Computed values

With r²SCAN+U, we obtain for CaCu3Os4O12 [Im-3] a formation enthalpy of -1.25 eV/atom.

Calculations on HfNi4As4 [P21/m] with r²SCAN+rVV10 yield a volume of 14.9 Å3/atom.

Calculations on TaNb2C3 [P63/mcm] with DFT-r2SCAN yield a shear modulus of 214 GPa and an E-modulus of 525 GPa.

Calculations on BiCrBPTe6 [P1] with r²SCAN+rVV10 yield a crystallographic density D_x of 5.83 g/cm^3, an energy relative to competing phases of 217 meV atom⁻¹, a cohesion energy of 3.18 eV/atom and a DOS(E_F) of 0.02 per eV per atom.

Calculations on Sc2Te2Se [C2/m] with r²SCAN+rVV10 yield a formation enthalpy of -1.56 eV/atom.

With DFT-r2SCAN, we obtain for Mn8Si [Fmm2] a magnetization M of 0.59 μB per atom.

With DFT-r2SCAN, we obtain for TaN2 [C2/m] a formation enthalpy of -1.05 eV/atom.

Calculations on Ta2NiH3 [Cc] with DFT-r2SCAN yield a K_0 of 225 GPa.

With r²SCAN+U, we obtain for Fe2W2O9 [Cmc21] a largest atomic magnetic moment of 3.68 μ_B, a saturation magnetization of 0.00 T and a ferromagnetic stabilization energy relative to the lowest competing magnetic order of -173.4 meV per magnetic atom.

With DFT-r2SCAN, we obtain for Si3BN5 [R-3] a volume of 10.0 Å3/atom.

Calculations on TiSe2 [R3m] with r²SCAN+rVV10 yield a shear modulus of 24 GPa and an E-modulus of 59 GPa.

Calculations on Mn3Os3Ga2 [P-4m2] with DFT-r2SCAN yield a formation enthalpy of -0.14 eV/atom.

With DFT-r2SCAN, we obtain for Fe3Co4Rh [P4/mbm] a K_0 of 199 GPa.

Calculations on Ni2Cu3 [P-3m1] with DFT-r2SCAN yield a K_0 of 188 GPa.

As measured, BF3 (P-1) has a volume of 14.54 Å³/atom (diffraction). Calculations on BF3 [P21/c] with r²SCAN+rVV10 yield a volume of 12.5 Å3/atom.

With DFT-r2SCAN, we obtain for ScAl3O6 [Pca21] a crystallographic density D_x of 3.66 g/cm^3, an energy relative to competing phases of 41 meV atom⁻¹ and a cohesion energy of 6.59 eV/atom.

With DFT-r2SCAN, we obtain for FeIr [P4/nmm] a crystallographic density D_x of 15.64 g/cm^3, an energy relative to competing phases of 142 meV atom⁻¹, a cohesion energy of 5.95 eV/atom and a DOS(E_F) of 0.74 per eV per atom.

Calculations on Ti2SiO6 [P-31m] with DFT-r2SCAN yield a volume of 9.2 Å3/atom.

With DFT-r2SCAN, we obtain for IrVO3 [P-31m] a volume of 10.3 Å3/atom.

With r²SCAN+U, by a search for non-collinear orders, we obtain for Sr3Fe4O9 [Im-3] a net magnetic moment (non-collinear calculation) of 0.00 μB per formula unit.

Calculations on Sr6TiRu3VO18 [R3] with DFT-r2SCAN yield a magnetization M of 0.00 μB per atom.

Calculations on Cu2SnPS4F [P4/nmm] with r²SCAN+rVV10 yield a magnetization M of 0.00 μB per atom.

As measured, MnP (Pnma) has a bulk modulus of 116 GPa (MnP-type orthorhombic, high-pressure diffraction). Calculations on manganese phosphide (MnP) [Pnma] with DFT-PBEsol yield a K_0 of 210 GPa.

With r²SCAN+U+rVV10, we obtain for AgVNO5 [C2] a magnetization M of 0.00 μB per atom.